{"formula": "rhombohedral MnPdTe", "sg": "No. 160", "xc": "PBEsol", "net magnetic moment μ [μB per atom]": 0.00}
{"formula": "orthorhombic CaEuFe4Si4", "sg": "No. 65", "case": "(010) biaxial strain, ε = -1%", "xc": "HSE06", "net magnetic moment μ [μB per atom]": 1.82}
{"formula": "orthorhombic Al7Co5", "sg": "No. 38", "xc": "r2SCAN", "net magnetic moment μ [μB per atom]": 0.25}
{"formula": "tetragonal Fe5Ga4Mn", "sg": "No. 123", "xc": "PBEsol", "net magnetic moment μ [μB per atom]": 0.44}
{"formula": "hexagonal AuMg2Mn2Ru", "sg": "No. 180", "xc": "PBE", "net magnetic moment μ [μB per atom]": 0.00}
{"formula": "trigonal Fe3Ni2", "sg": "No. 164", "xc": "LDA", "net magnetic moment μ [μB per atom]": 1.19, "measured": "Fe0.6Ni0.4 (alloy, Fm-3m): saturation moment per atom = 1.8 μB (experimental value quoted from Swartzendruber et al.)"}
{"formula": "cubic LaFeO3", "sg": "Pm-3m", "xc": "HSE06", "net magnetic moment μ [μB per atom]": 1.00, "measured": "LaFeO3 (orthorhombic perovskite, Pnma): saturation moment per atom = 0.0088 μB (single crystal, in a saturating field, weak ferromagnetic moment of canted antiferromagnet, bulk)"}
{"formula": "Ni4Cu2InGa", "sg": "I4/mmm", "case": "on the lattice of Pt4Cu2InGa", "xc": "r2SCAN", "net magnetic moment μ [μB per atom]": 0.00}
{"formula": "tetragonal Bi2MnSr", "sg": "No. 119", "xc": "N12", "net magnetic moment μ [μB per atom]": 0.00}
{"formula": "orthorhombic GaHf3MnSb2Zr2", "sg": "No. 38", "case": "ferromagnetically ordered", "xc": "HSE03", "net magnetic moment μ [μB per atom]": 0.40}
{"formula": "Hf5FeAg4", "sg": "P4/mmm", "xc": "rev-vdW-DF2", "net magnetic moment μ [μB per atom]": 0.04}
{"formula": "tetragonal FeHfPd6", "sg": "No. 123", "case": "(001) biaxial strain, ε = -2.4%", "xc": "WC", "net magnetic moment μ [μB per atom]": 0.53}
{"formula": "monoclinic nickel tungsten oxide (NiWO4)", "sg": "No. 13", "case": "ε_[010] = +1.5%, uniaxial", "xc": "r2SCAN", "net magnetic moment μ [μB per atom]": 0.33}
{"formula": "Cr3RuAl4", "sg": "P4/mmm", "xc": "WC", "net magnetic moment μ [μB per atom]": 1.06}
{"formula": "orthorhombic Ni2O5Sr3", "sg": "No. 71", "xc": "SCAN+rVV10", "net magnetic moment μ [μB per atom]": 0.00}
{"formula": "trigonal AlNiRh", "sg": "No. 156", "xc": "vdW-DF-cx", "remark": "doubtful", "net magnetic moment μ [μB per atom]": 0.09}